DFT results

PET-OMat-S (machine-learned potential) predicts that Ti₂Sn₃ in Fdd2 has a B0 of 76 GPa.

SevenNet-l3i5 (machine-learned potential) gives HfZrNi4 in F-43m a B0 of 178 GPa.

SevenNet-0+D3(BJ) (machine-learned potential) predicts that TaCl₃Br in C2/m has a B0 of 16 GPa.

EAM (force field) gives Co3Pd2Ni in Imma (remark: doubtful: it relaxed to a cell whose proportions differ from the given one's by over 8%) a B0 of 172 GPa.

MACE-MPA-0 (machine-learned potential) predicts that Mn₃Co₄Pt₃ in P3m1 has a B0 of 160 GPa.

MACE-MPA-0 (machine-learned potential) predicts that Ta₇Pd₆ in R3̄m has a B0 of 231 GPa.

PET-OMat-S (machine-learned potential) gives CoRh in P3̄m1 a B0 of 205 GPa.

HSE06 predicts that AlB2NSb2 in P3m1 has a B0 of 118 GPa.

rVV10 predicts that AgCuTeO₄ in I4̄ has a B0 of 46 GPa.

MACE-MPA-0 (machine-learned potential) gives Ca₂PtSn in Cmc2₁ a B0 of 51 GPa.

GGA-PBEsol predicts that rocksalt indium monoselenide (at 1.5 GPa) has a B0 of 68 GPa. Measurements on InSe (rock-salt, Fm-3m) find a bulk modulus of 51.2 GPa (high-pressure phase, extrapolated to zero pressure, powder XRD).

PET-MAD-S 1.6 (machine-learned potential) gives gamma-CuI in F-43m a B0 of 46 GPa. Experimentally, it has a bulk modulus of 36.6 GPa (powder, high-pressure neutron diffraction).